Within HSE (33% exact exchange) defect and phase energies with PBEsol corrections in mass action, Mg- and O-doped GaAs (N_Mg = 10^16.5 cm⁻³, N_O = 10^15 cm⁻³, T_growth = 800 °C, anion share = 0.05) is found to have a solute supersaturation Δμ of 0.976 eV.
Within DFT (r2SCAN), Li4MoO5 (space group P-1, triclinic) is found to have a net magnetization of 0.00 μ_B/atom.
Within r²SCAN+rVV10, ThRuTe (space group P4/nmm, tetragonal) is found to have a crystal density of 9.62 g/cm^3, a decomposition energy (negative if stable) of 344 meV atom⁻¹, a cohesive energy E_c of 5.77 eV/atom and a DOS at the Fermi level of 0.42 per eV per atom.
Within DFT (PBEsol), full-Heusler YPd2Bi is found to have an atomic volume of 19.9 Å3/atom.
MoSe2 doped to 10^20.55 cm⁻³ with niobium and grown at 1100 °C with the anion chemical potential a fraction 0.7 of the way from the anion-poor to the anion-rich limit was studied in r²SCAN, where its log10 of the hole concentration in cm⁻³ equals 20.55, its solid solubility as log10(atoms/cm³) equals 21.01 and its solute supersaturation Δμ equals -0.308 eV.
Within r²SCAN+rVV10, Hf2Bi (space group I4/mmm, tetragonal) is found to have a formation energy per atom of -0.16 eV/atom.
Within r²SCAN+rVV10, a (310) slab of stishovite (silica) (space group P42/mnm, tetragonal) is found to have an E_surf of 1.97 J/m². Experiment gives SiO2 (phase not stated) a mean surface energy of 0.287 J/m².
A (101) slab of PbHfF8 (space group I-4m2, tetragonal) was studied in HSE06, with the vacuum from r²SCAN+rVV10, where its HSE06 ionisation potential (IP) equals 11.93 eV and its electron affinity χ calculated with HSE06 equals 7.47 eV.
Within DFT (PBEsol), 20 µm of 4H-BP, doped to 2e15 cm⁻³ is found to have a formation energy relative to the binaries of 2.0 meV atom⁻¹.
A (111) slab of Au2ZrSn (space group Fm-3m, cubic) was studied in DFT (r2SCAN), where its E_surf equals 0.47 J/m².
SmTiO3Cl (space group C2/m) was studied in DFT (r2SCAN), where its atomic volume equals 15.6 Å3/atom. Measurements on SmTiO3Cl (C2/m) find a volume of 15.44 Å³/atom (diffraction).
Within DFT (PBE), NbN/HfO2 (2.5 nm)/SiO2 (0.4 nm) with 3 N in the oxygen plane and 4 Re in the contact plane is found to have a work per unit area to separate the interface into two free surfaces of 6.24 J/m².
Within DFT (r2SCAN), RbLaV2O7 (space group P63/mmc) is found to have an atomic volume of 21.7 Å3/atom.
Within r²SCAN+rVV10, ilmenite-type CuVO3 (space group R-3, rhombohedral) is found to have a net magnetization of 0.00 μ_B/atom.
Within hybrid DFT (HSE06), Pb5Mg2O12 (space group C2/m, monoclinic) is found to have a computed minimum vertical gap between the valence and conduction bands of 1.91 eV.
Within DFT (r2SCAN), CoBe3Al2 (space group R3m, rhombohedral) is found to have an atomic volume of 10.3 Å3/atom.